Computed values

B4P3N (Imm2, orthorhombic), +3% (010) biaxial strain | DFT-HSE06 | theoretical band gap 0.9 eV
MgZn2O3 (I4/mmm) | DFT-HSE06 | theoretical band gap 3.4 eV [measured: MgZn2O3 (alloy, P63mc): band gap 3.99 eV (film, optical transmission)]
Mg2Zn4SSe2Te3 (Pm, monoclinic) | PBEsol0 | theoretical band gap 2.6 eV
TeS2 (tellurium disulfide) (C2, monoclinic), +1.2% (100) biaxial strain | DFT (LDA) | theoretical band gap 1.0 eV
K2GeClBr3 (Immm), on the lattice of Rb2GeClBr3 | WC | theoretical band gap 1.3 eV
SbInSe2 (Cm, monoclinic) | DFT-r2SCAN | theoretical band gap 0.6 eV
SrCa2O3 (Immm, orthorhombic) | DFT-HSE06 | theoretical band gap 4.2 eV
In5As4Sb (R3m, rhombohedral) | HSEsol | theoretical band gap 0.0 eV
HfRuRhGa (F-43m, cubic), +4.5% (001) biaxial strain | HSEsol | theoretical band gap 0.0 eV
HgGeF6 (R-3, rhombohedral) | DFT-HSE06 | theoretical band gap 4.9 eV
ScZrP (P4/nmm, tetragonal) | DFT-HSE06 | theoretical band gap 0.0 eV
HfTiNbN3 (I4mm, tetragonal), at a pressure of 3 GPa | DFT (LDA) | theoretical band gap 0.0 eV
MgIn2SnAs4 (I-42m, tetragonal), +1% (001) biaxial strain | evGW0@r2SCAN | theoretical band gap 0.8 eV
TiMo3S5Te3 (P3m1, trigonal) | r2SCAN+D3(BJ) | theoretical band gap 0.0 eV
BiSAt (P21/m) | HSE03 | theoretical band gap 1.9 eV
titanium dioxide(B), strained +2.25% in shear between [001] and [010] | DFT-PBEsol | theoretical band gap 2.8 eV [measured: TiO2 (TiO2 (B), C2/m): band gap 3.0 eV (n-type)]
WMo3S6Te2 (P3m1, trigonal), -1.2% (0001) biaxial strain | DFT-HSE06 | theoretical band gap 0.8 eV
BiAs3S6 (Pmc21, orthorhombic) | HSE06+D3(BJ) | theoretical band gap 1.7 eV
Mg2Ge2PBiAs2 (C2) | DFT-HSE06 | theoretical band gap 1.1 eV
InGa5N3As3 (P3m1) | DFT-HSE06 | theoretical band gap 0.0 eV
Bi4Se3O4 (Amm2, orthorhombic) | DFT-HSE06 | theoretical band gap 1.2 eV
BSe (boron monoselenide) (R-3m, rhombohedral), +1% (0001) biaxial strain | Hartree-Fock (remark: doubtful: the step to a band edge, which was taken from another method's bands, may not hold here) | theoretical band gap 9.0 eV
CaMgPb (P4/nmm, tetragonal), at a pressure of 2 GPa | r2SCAN+SOC | theoretical band gap 0.0 eV
KBO2 (potassium metaborate) (I-42d, tetragonal) | DD-r2SCANH | theoretical band gap 10.4 eV
PbCdSe2 (R3m, rhombohedral), at the lattice parameters of HgCdSe2 | DFT-HSE06 | theoretical band gap 1.2 eV
Fr3ScF6 (I4/m, tetragonal) | DFT-HSE06 | theoretical band gap 7.7 eV
Pt3TeSSe4 (P3m1, trigonal), +1% (0001) biaxial strain | HSE06+D3(BJ) (remark: doubtful: it relaxed to a cell whose proportions differ from the given one's by over 8%) | theoretical band gap 0.0 eV
Rb2Na2TiTe4 (C222, orthorhombic) | DFT-HSE06 | theoretical band gap 2.1 eV
Ag2O3 (silver(III) oxide) (Fdd2, orthorhombic), uniaxial strain ε = +1.5% along [001] | DD-RSH-CAM+SOC | theoretical band gap 2.3 eV
FeGa3 (P42/mnm) | N12 | theoretical band gap 0.3 eV
Ta2TiIr (Fm-3m, cubic) | DFT-HSE06 | theoretical band gap 0.0 eV
Ge3SeS5 (R3) | HSE06+D3(BJ) | theoretical band gap 1.2 eV